Computed values

PET-OMat-S (machine-learned potential) predicts that Ti3SiC (Pm-3m) (remark: without LO-TO splitting) has a maximum zone-center phonon frequency (no LO-TO splitting) of 701 1/cm.
r2SCAN predicts that cubic CaRaBaSO6 (F-43m) (remark: doubtful: two programs disagree under PBEsol; without LO-TO splitting) has a maximum zone-center phonon frequency (no LO-TO splitting) of 707 1/cm.
PBEsol predicts that HgZnTe2 (I-42d) (at 4.5 GPa) has a calculated bandgap energy of 0.42 eV.
PET-OMat-S (machine-learned potential) gives Al4AsSb3 (I-42m) a K0 of 52 GPa.
PET-OMAD-S (machine-learned potential) predicts that tetragonal PbHgCs2Se4 (I-4) has a K0 of 17 GPa.
HSE06 gives tetragonal Sn4Te5 (I4/m) a cell volume per atom of 32.6 A^3/atom.
PBEsol predicts that orthorhombic AlGa3PAs3 (Pmm2) (under biaxial strain of +1.5% in the (001) plane) (remark: doubtful) has a mean electronic dielectric constant ε∞ of 12.19 and a direction-averaged n(0) of 3.492.
PBEsol gives LaAgSb2 (P4/nmm) (remark: without LO-TO splitting) a maximum zone-center phonon frequency (no LO-TO splitting) of 160 1/cm. As measured, it has a highest zone-centre phonon of 151 cm⁻¹ (single crystal, 295 K, Raman).
rMS-RPBEl predicts that trigonal FeRuBaO6 (P312) (remark: doubtful) has a ΔHf of -1.37 eV per atom.
LAK predicts that rhombohedral YLaSiSe (R3m) (fixed LaYGeSe cell) has a calculated bandgap energy of 0.00 eV.
rVV10 predicts that tetragonal Ta4Zr4Se3S (I4mm) has an elastic stiffness c33 of 71.54 GPa, an elastic stiffness c44 of 34.05 GPa and a ν (Hill average) of 0.244.
PBEsol gives orthorhombic CdAgSr2 (Amm2) a lowest zone-center optical phonon frequency (negative if imaginary) of 69.21 1/cm.
PET-MAD-S 1.6 (machine-learned potential) predicts that tetragonal CdBeGeTe4 (I-4) has an elastic stiffness c44 of 28.21 GPa, a ν (Hill average) of 0.261, a vL (polycrystal) of 3.280 km/s, a transverse sound velocity vt of the polycrystalline aggregate of 1.864 km/s and a Debye temperature from elastic constants of 197.4 K.
r2SCAN predicts that tetragonal Pb2ZnMgAs4 (I-4) has a lattice parameter a of 6.041 Å, a lattice constant c of 12.24 Å, a crystallographic density Dx of 5.976 g/cm^3 and a mean NN distance of 2.553 Å.
PBEsol gives TaAu (P21/m) (on the lattice of VAu) a lowest zone-center optical phonon frequency (negative if imaginary) of 75.19 1/cm.
PBEsol+DMFT gives V3Zn6Al2Ga (C2/m) a largest paramagnetic-state d-shell local moment at long times of 0.321 μB, an instantaneous d-shell moment (maximum over sites) of 1.964 μB and a quasiparticle mass enhancement of 1.338.